## In2BAl2N5 (R3m)
AM05 results
calculated E_gap: 0.8 eV

## OsGaAl (I4mm)
PBEsol results
remark: doubtful: the gap is so narrow that the bands may be crossed or inverted
calculated E_gap: 0.1 eV

## TiMo5Si4 (P4/mmm)
HSE06 results
calculated E_gap: 0.0 eV

## Be2ZnSe3 (Cc), biaxially strained by +3.6% in the (001) plane, cell otherwise fixed
HSE06 results
calculated E_gap: 3.5 eV

## TaNbSi2As2 (P4mm)
HSE06 results
calculated E_gap: 0.0 eV

## In4GaAsBi4 (R3m)
PBEsol results
calculated E_gap: 0.0 eV

## Au2N2C2SO (Pm)
TPSSh results
calculated E_gap: 2.7 eV

## Sr3GaO (Pm-3m)
HSE06 results
calculated E_gap: 0.0 eV

## SrLuAuSTe2 (Cmcm)
BLYP results
calculated E_gap: 0.8 eV

## CaS3 (Aea2)
HSE06 results
calculated E_gap: 1.9 eV

## W4Mo (Fmmm), ε_[010] = +1.6%, uniaxial
HSE06 results
calculated E_gap: 0.0 eV

## Sc3In2Al2N7 (R-3m), (0001) plane strained biaxially by -2%
PBE0 results
calculated E_gap: 2.3 eV

## NaLi2AgI4 (I-42m)
WC results
calculated E_gap: 3.3 eV

## Hf2Cr3Pt (R-3m)
PBEsol+DMFT results
calculated E_gap: 0.0 eV

## InS (R-3m)
MS-B86bl results
calculated E_gap: 1.1 eV
experiment: InS (Pnnm): band gap = 1.9 eV (single crystal, 300 K, optical measurements)

## Rb2NaZnF6 (I4/mmm), fixed K2NaZnF6 cell
HSE06 results
calculated E_gap: 0.0 eV

## Ge3Sc2SeTe5 (R3m)
HSE03 results
calculated E_gap: 0.0 eV

## BaAl2O4 (P6_322), ε_[1-100] = -1.5%, uniaxial
HSE06 results
calculated E_gap: 5.6 eV
experiment: BaAl2O4 (P63): optical gap = 6.5 eV (roughly, at 10 K, by ultraviolet excitation spectroscopy, on a powder)

## V2Pd (P4/nmm)
r2SCAN+D3(BJ)-ATM+SOC results
calculated E_gap: 0.0 eV

## Zr2CoSi2 (C2/m), ε_[100] = -3%, uniaxial
PBEsol results
calculated E_gap: 0.0 eV

## PbCO2Cl (C2/m)
TPSSh results
calculated E_gap: 4.0 eV

## Sc4AlN5 (I4/m)
HSE06 results
calculated E_gap: 1.3 eV

## Cu2ZnSnSe3Te (Cm)
r2SCAN results
calculated E_gap: 0.0 eV

## Sc6As2PSb3 (C2/m)
HSE06 results
calculated E_gap: 0.0 eV

## PdSi2 (Fm-3m)
HSEsol results
calculated E_gap: 0.0 eV

## K2HOCl (P2_1/m), ε_[001] = +1%, uniaxial
HSE06 results
calculated E_gap: 5.5 eV

## LaSc2Ga3 (P4/mmm), (001) plane strained biaxially by +1.6%
r2SCAN+D3(BJ)-ATM results
calculated E_gap: 0.0 eV

## Be4ZrTi (Immm), (001) plane strained biaxially by -1%
SOGGA results
calculated E_gap: 0.0 eV

## Mg2Hg2S3Se (R3m), biaxially strained by -3% in the (11-20) plane, cell otherwise fixed
HSE06 results
calculated E_gap: 1.2 eV

## Ba3LaO4 (C2/m), biaxially strained by -4.5% in the (001) plane, cell otherwise fixed
PBEsol results
calculated E_gap: 0.0 eV

## HgTeS2 (C2/m)
HLE16 results
calculated E_gap: 0.8 eV

## La2Zr2O7 (C2/m)
evGW0@r2SCAN results
calculated E_gap: 5.8 eV